{"formula": "MgCd", "sg": "Pm-3m", "expt.": "MgCd (Pmma): volume = 21.31 Å³/atom (diffraction)", "xc": "r²SCAN", "volume [Å³ per atom]": 20.8}
{"formula": "Ga5As4Sb", "sg": "Cm", "case": "-1.5% uniaxial strain along [010]", "xc": "GGA-PBEsol", "volume [Å³ per atom]": 23.6}
{"formula": "Si2N2O", "sg": "Cmc21", "case": "+0.5% uniaxial strain along [001]", "expt.": "unstrained Si2N2O (Cmc21): volume = 11.70 Å³/atom (diffraction)", "xc": "GGA-PBE", "volume [Å³ per atom]": 12.2}
{"formula": "beryllium (Be)", "sg": "P63/mmc", "case": "+1.6% biaxial strain in the (0001) plane", "expt.": "unstrained Be (P63/mmc): volume = 8.11 Å³/atom (diffraction)", "xc": "PET-OMAD-S (machine-learned potential)", "volume [Å³ per atom]": 8.0}
{"formula": "Ti2HfCN2", "sg": "P3m1", "case": "-4.5% biaxial strain in the (11-20) plane", "xc": "GGA-PBE", "volume [Å³ per atom]": 9.9}
{"formula": "NbSi5C5Sn", "sg": "Pm", "xc": "SevenNet-l3i5 (machine-learned potential)", "volume [Å³ per atom]": 13.4}
{"formula": "AuBiTe2O8", "sg": "P2", "case": "at 4 GPa", "xc": "SevenNet-0 (machine-learned potential)", "volume [Å³ per atom]": 13.9}
{"formula": "Na5Cl4Br", "sg": "R-3m", "case": "-2.4% biaxial strain in the (0001) plane", "xc": "PET-MAD-S 1.6+D3(BJ) (machine-learned potential)", "volume [Å³ per atom]": 21.6}
{"formula": "Pb5S3Se2", "sg": "R-3m", "xc": "GGA-PBEsol", "volume [Å³ per atom]": 26.8}
{"formula": "InGaAsSb", "sg": "Pmm2", "case": "-3% biaxial strain in the (001) plane", "xc": "LAK", "volume [Å³ per atom]": 29.3}
{"formula": "GaAlP2", "sg": "P3m1", "xc": "GFN1-xTB (tight binding)", "volume [Å³ per atom]": 21.9}
{"formula": "Cs2BrI", "sg": "P4/mmm", "xc": "GGA-PBE", "volume [Å³ per atom]": 46.6}
{"formula": "silver copper sulfide (AgCuS)", "sg": "Cmcm", "expt.": "volume = 18.00 Å³/atom (diffraction)", "xc": "GGA-PBEsol", "volume [Å³ per atom]": 17.8}
{"formula": "Mn2OTe", "sg": "R-3m", "xc": "GGA-PBEsol", "volume [Å³ per atom]": 15.1}
{"formula": "C15 ZrZn2", "expt.": "volume = 16.86 Å³/atom (diffraction)", "xc": "MS2", "volume [Å³ per atom]": 16.2}
{"formula": "Fe2MnO5", "sg": "Cmcm", "xc": "PBE+U", "volume [Å³ per atom]": 11.5}
{"formula": "HfV3O8", "sg": "Pmmm", "xc": "MACE-MPA-0 (machine-learned potential)", "volume [Å³ per atom]": 11.0}
{"formula": "HfNbN2", "sg": "P-6m2", "xc": "PET-MAD-S 1.6 (machine-learned potential)", "volume [Å³ per atom]": 11.1}
{"formula": "PHF2", "sg": "P212121", "case": "at 3 GPa", "xc": "PET-OMat-S+D3(BJ) (machine-learned potential)", "volume [Å³ per atom]": 10.9}
{"formula": "Cd2HgSeTe2", "sg": "P3m1", "xc": "PET-OMat-S+D3(BJ) (machine-learned potential)", "volume [Å³ per atom]": 32.8}
{"formula": "magnesite (magnesium carbonate)", "expt.": "volume = 9.29 Å³/atom (diffraction)", "xc": "PET-OMat-S (machine-learned potential)", "volume [Å³ per atom]": 9.6}
{"formula": "B3 magnesia", "expt.": "MgO (Fm-3m): volume = 9.44 Å³/atom (diffraction)", "xc": "r²SCAN", "volume [Å³ per atom]": 11.8}
{"formula": "GeSiO4", "sg": "Pmn21", "case": "+0.8% biaxial strain in the (001) plane", "xc": "MACE-MPA-0 (machine-learned potential)", "volume [Å³ per atom]": 9.0}
{"formula": "hexagonal Laves phase YOs2", "xc": "PET-OMAD-S (machine-learned potential)", "volume [Å³ per atom]": 17.5}